First-principles data

We ran DFT (r2SCAN) on a (001)-oriented surface of AlAgNi in #99 (ISPIN = 1) and found that its surface formation energy is 0.95 J/m^2.

We ran r2SCAN+rVV10 on Sr7Mg2Sb2Te6 in P-3m1 and found that its D_calc is 4.62 g/cm³, its signed distance to the hull of all other phases (positive above) is 48 meV atom⁻¹ and its atomisation energy per atom is 3.89 eV per atom.

When ZrTmCsSe4 in #2 is calculated with r2SCAN+rVV10 (remark: 4f moments left out), the magnetic moment is 0.00 μB/atom.

We ran r2SCAN+D4 on BiAl2O3F3 in Pnma and found that its modulus of rigidity (G) is 67 GPa and its tensile modulus is 149 GPa.

When Pb4Zr9N6 in P-3m1 is calculated with DFT (r2SCAN), the magnetic moment is 0.00 μB/atom.

We ran DFT (r2SCAN) on Ir3TaLi in #166 and found that its bulk modulus K is 194 GPa.

We ran DFT (r2SCAN) on CuAu-ordered AlGaAs2 and found that its magnetic moment is 0.00 μB/atom.

We ran DFT (r2SCAN) on L12 Pt3Fe and found that its enthalpy of formation is -0.30 eV per atom. Experimentally, it has a formation enthalpy of -82.78 kJ/mol (high-temperature direct synthesis calorimetry).